{"formula": "tin monoxide", "case": "fluorine replacing oxygen (F_{O}) in a sheet, 25% F substitution", "xc": "DFT (r2SCAN)", "WF [eV]": 3.03}
{"formula": "LaCoSi", "case": "slab cut parallel to the (100) plane, ≈8-Å-thick layer with the outermost Si substituted by Pb, indices in the ordered crystal's lattice basis", "xc": "DFT (LDA)", "WF [eV]": 3.44}
{"formula": "silver(10-11) surface", "sg": "R-3m", "case": "4.9 Å thick film", "xc": "DFT (r2SCAN)", "WF [eV]": 4.51, "observed": "Ag (Fm-3m): work function = 4.26 eV (flagged relatively uncertain, photoemission)"}
{"formula": "NaBi", "sg": "P4/mmm", "case": "(110) surface, 12.0 Å film", "xc": "DFT (r2SCAN)", "WF [eV]": 3.57}
{"formula": "Re2Cr(0001) surface", "sg": "P-3m1", "case": "19.7 Å thick film", "xc": "DFT (r2SCAN)", "remark": "doubtful", "WF [eV]": 5.07}
{"formula": "fluorite-type platinum dialuminide(111) surface", "case": "6.8 Å thick film", "xc": "DFT (PBE)", "WF [eV]": 4.13}
{"formula": "CuSe2", "sg": "Pnnm", "case": "(010) surface, 9.2 Å film", "xc": "DFT (PBE)", "WF [eV]": 5.00}
{"formula": "hcp copper(0001) surface", "sg": "P6_3/mmc", "case": "12.3 Å thick film", "xc": "DFT (r2SCAN)", "WF [eV]": 4.86, "observed": "Cu (Fm-3m): work function = 4.7 eV (approximate value, photoelectric)"}
{"formula": "AuCd(11-20) surface", "sg": "P-6m2", "case": "10.6 Å thick film", "xc": "DFT (PBE)", "WF [eV]": 4.28}
{"formula": "tantalum phosphide(11-20) surface", "sg": "P-6m2", "case": "6.6 Å thick film", "xc": "DFT (PBEsol)", "WF [eV]": 4.24}
{"formula": "PdCoO2 delafossite(11-20) surface", "case": "7.0 Å thick film", "xc": "DFT (PBE)", "WF [eV]": 4.39, "observed": "PdCoO2 (R-3m): work function = 7.8 eV (single crystal, (0001) face, scanning tunnelling microscopy)"}
{"formula": "alpha-nickel(II) sulfide(10-10) surface", "sg": "P6_3/mmc", "case": "6.0 Å thick film", "xc": "DFT (PBE)", "WF [eV]": 5.39}
{"formula": "VO2(B)", "sg": "C2/m", "case": "(100) surface, 11.5 Å film", "xc": "DFT (r2SCAN)", "WF [eV]": 4.92, "observed": "VO2 (P21/c): work function = 4.81 eV"}
{"formula": "niobium diselenide", "case": "neutral niobium-on-selenium antisite defect (Nb_{Se}) in a sheet, 36-atom host supercell", "xc": "DFT (PBE)", "remark": "doubtful", "WF [eV]": 5.03}
{"formula": "Al3Zn", "sg": "Pm-3m", "case": "(111) surface, 13.9 Å film", "xc": "DFT (PBEsol)", "WF [eV]": 4.13}
{"formula": "CoNiSi4(100) surface", "sg": "Pmmn", "case": "5.7 Å thick film", "xc": "DFT (LDA)", "WF [eV]": 5.06}